Calculated properties

In-Ga compound InGa2 [No. 139], biaxial ε∥ = +2%, (001) plane | GGA-PBEsol (remark: doubtful: the k-mesh, or the interpolation on it, may be too coarse) | volume: 21 Å^3/atom
manganese germanide MnGe2 [No. 123], moments aligned ferromagnetically | GGA-PBEsol | volume: 14 Å^3/atom
Na3AlF6 [I4/mmm], at 5 GPa | HSE | volume: 13 Å^3/atom; vs experiment: Na3AlF6 (P21/c) at ambient pressure: volume 11.75 Å³/atom (diffraction)
Pt-Cu compound Pt5Cu7 [No. 65] | HSE | volume: 13 Å^3/atom
V-Mn-Co compound V6MnCo [No. 65], at 10 GPa | HSE | volume: 12 Å^3/atom
titanium bismuth antimonide Ti2BiSb3 [No. 42], biaxial ε∥ = +1%, (001) plane | GGA-PBEsol | volume: 22 Å^3/atom
C31H19N3 [Cc], at 3 GPa | r2SCAN+D3(BJ) | volume: 9 Å^3/atom; vs experiment: C31H19N3 (Cc) at ambient pressure: volume 10.31 Å³/atom (102 K, diffraction)
C20H16Br2 [P-1], -1.5% biaxial strain in the (001) plane | HSE06+D3 | volume: 10 Å^3/atom; vs experiment: unstrained C20H16Br2 (P-1): volume 10.60 Å³/atom (133 K, diffraction)
molybdenum palladium silicide MoPd5Si4 [No. 123] | GGA-PBEsol | volume: 14 Å^3/atom
nickel molybdenum fluoride NiMoF6 [No. 148] | r²SCAN | volume: 13 Å^3/atom
Ba-Mg-Li-Au compound BaMg6Li2Au2 [No. 38] | PET-OMAD-S (machine-learned potential) | volume: 23 Å^3/atom
In2AlGaSe6 [R3m] | PET-MAD-S 1.6+D3(BJ) (machine-learned potential) | volume: 25 Å^3/atom
K5AgO2Te [No. 123] | HSE | volume: 30 Å^3/atom
lutetium telluride LuTe [No. 194] | r²SCAN | volume: 27 Å^3/atom; vs experiment: LuTe (Fm-3m): volume 26.48 Å³/atom (diffraction)
Ti4NiAg [P4/mmm], +2% biaxial strain in the (110) plane | PET-OMat-S (machine-learned potential) | volume: 16 Å^3/atom
zinc tin antimonide ZnSnSb2 [No. 122], biaxial ε∥ = -3%, (110) plane | r²SCAN | volume: 30 Å^3/atom